Calculated properties

DFT-LDA gives wurtzite BAs (P6_3mc) ((0001) in-plane biaxial strain of -1.2%) a computed E_g (direct) of 2.466 eV. Measurements on unstrained BAs (zinc blende, F-43m) find a smallest direct gap of 4.12 eV (300 K, spectroscopic ellipsometry).
PET-OMat-S (machine-learned potential) predicts that ordered Si0.5Sn0.5 (R-3m) ((11-20) in-plane biaxial strain of +2%) has a lowest optical-branch frequency at the BZ center (negative for an imaginary mode) of 53.11 1/cm.
DFT (PBE) predicts that rutile GeO2 (P4_2/mnm) (ε_[110] = +1.5%, uniaxial) has a mean transverse normal strain of -0.117 %.
DFT (PBEsol) gives Ni2Al5 (R-3m) (-0.8% biaxial strain in the (0001) plane) a DOS within ~0.2 eV of E_F of 0.395 states/eV per atom, a strain-induced change in total energy of 1.181 meV/atom and a mean biaxial stress (tension positive) of -1.688 GPa.
DFT (PBEsol) gives Ru2SrAs2 (I4/mmm) a DOS within ~0.2 eV of E_F of 0.370 states/eV per atom.
DFT-LDA gives AgCu2Sn (F-43m) a computed band gap E_g of 0.00 eV.
DFT-LDA predicts that ordered W0.5Mo0.5O3 (Amm2) (under uniaxial strain of +3% in the [010] direction, other dimensions fixed) has a computed E_g (direct) of 1.135 eV.
r2SCAN meta-GGA gives InI (P6_3/mmc) a relative total energy (Cmcm phase taken as zero) of 114.3 meV/atom.
revPBE gives PtTiSi (F-43m) ((001) in-plane biaxial strain of -0.8%) a computed E_g (direct) of 1.692 eV.
HSE06@PBE predicts that willemite-II Si3N4 (I-43d) (ε_[111] = +2.4%, uniaxial) has a computed band gap E_g of 5.32 eV. As measured, unstrained Si3N4 (amorphous) has a band gap of 5.0 eV (298 K).
DFT (PBEsol) gives Ga3B3N5As (Cm) (+1.6% uniaxial strain along [100]) a cell volume per atom of 11.2 Å³ per atom.
rev-vdW-DF2 predicts that Ti (P6/mmm) (remark: without LO-TO splitting) has a highest-frequency Γ mode without LO–TO splitting of 214 1/cm.
r2SCAN meta-GGA gives MoZr2HfC2N2 (Cm) ((001) in-plane biaxial strain of +2.25%) an a of 12.75 angstrom, a length of lattice vector b of 3.262 angstrom, a length of lattice vector c of 5.521 angstrom, a mass per unit volume of 8.314 g/cm³, an average nearest-neighbor distance ⟨d_NN⟩ of 2.237 angstrom and a distance from carbon to the closest atom in its first coordination shell of 2.186 angstrom.
DFT (PBEsol) predicts that Ru3VZr2Si3 (Amm2) (ε_[100] = -4.5%, uniaxial) (remark: doubtful) has a net magnetic moment μ of 0.05 μB/atom.
DFT-LDA predicts that Nb2CaO6 (Pbcn) ((001) in-plane biaxial strain of +1.5%) has a strain-induced change in total energy of 2.289 meV/atom and a mean biaxial stress (tension positive) of 2.281 GPa.
HSE06 hybrid DFT predicts that PtHfS4 (P2/m) ((100) in-plane biaxial strain of -1%) has a computed band gap E_g of 1.32 eV.
MACE-MPA-0 (machine-learned potential) gives CoRh (Pm-3m) a heat of formation of 0.18 eV atom⁻¹.
DFT (PBE) gives cotunnite-type SrH2 ((001) in-plane biaxial strain of -1.2%) an electron band mass of 0.60 m₀.
DFT (PBEsol) predicts that a sheet of Li3InGa2S6 (remark: doubtful) has an average nearest-neighbor distance ⟨d_NN⟩ of 2.349 angstrom.
PBE0@PBE predicts that AgAsO3 (C2/c) (shear strain of +5.4% between the [100] and [010] directions) has a computed E_g (direct) of 3.026 eV.
DFT (PBEsol) predicts that ordered Cd0.5Zn0.5Se (Cm) ((001) in-plane biaxial strain of -2.4%) has a maximum first-shell Se–neighbour separation r_max of 2.633 angstrom and an ε_zz (z normal to the (001) plane) of 2.563 %.
PET-OMat-S (machine-learned potential) gives hexagonal Na3Sb (ε_[1-100] = +2%, uniaxial) a lowest optical-branch frequency at the BZ center (negative for an imaginary mode) of 39.45 1/cm.
rSCAN gives Ag3Ir3Mo2W4 (Pm) a DOS within ~0.4 eV of E_F of 0.617 states/eV per atom.
PET-MAD-S 1.6 (machine-learned potential) predicts that ordered Zr0.5Ti0.5Si2 (Amm2) ((001) in-plane biaxial strain of -0.5%) has a cell volume per atom of 15.3 Å³ per atom.
PBE+D3(BJ) gives hcp Cu ((0001) in-plane biaxial strain of -0.8%) a cell volume per atom of 11.2 Å³ per atom. When unstrained Cu (Fm-3m) is measured, the volume is 11.81 Å³/atom (diffraction).
DFT (PBE) predicts that Zr2LaNaO6 (P4/mmm) has a cell volume per atom of 14.1 Å³ per atom.
DFT-LDA predicts that L12 Ni3Pt (under an applied pressure of 8 GPa) has a DOS within ~0.2 eV of E_F of 1.697 states/eV per atom, a spin polarization around the Fermi energy of -46.87 % and a maximum site-projected spin moment of 0.553 μB.
DFT-LDA gives a 2D sheet of ordered NbTe0.75S0.25Se (ε_xx = +3.2%, other strain components zero, x ∥ shortest lattice vector) an average nearest-neighbor distance ⟨d_NN⟩ of 2.566 angstrom, a thickness t measured between outermost atomic centres of 3.511 angstrom, a distance from selenium to the closest atom in its first coordination shell of 2.551 angstrom and a maximum first-shell Se–neighbour separation r_max of 2.600 angstrom.
DFT (PBEsol) gives ordered SrZr0.5Hf0.5O3 (Amm2) (under an applied pressure of 6 GPa) (remark: doubtful) an orientationally averaged effective hole mass (harmonic average) of 1.254 m₀.
DFT (PBE) predicts that NiCo3Si4 (R3) has a mass per unit volume of 6.572 g/cm³, an average nearest-neighbor distance ⟨d_NN⟩ of 2.325 angstrom, an a of 6.277 angstrom, a length of lattice vector c of 7.727 angstrom and a mean distance d_avg of the 13 nearest atoms from the Ni site of 2.545 angstrom.
DFT (PBE) gives VInC2 (R3m) a mass per unit volume of 5.587 g/cm³, an average nearest-neighbor distance ⟨d_NN⟩ of 1.960 angstrom, an a of 3.440 angstrom, a length of lattice vector c of 16.51 angstrom and a mean distance d_avg of the 4 nearest atoms from the In site of 2.224 angstrom.
GW (G₀W₀@PBEsol) predicts that Cu2AlGaO4 (P-3m1) (-1% biaxial strain in the (0001) plane) has a computed E_g (direct) of 3.296 eV.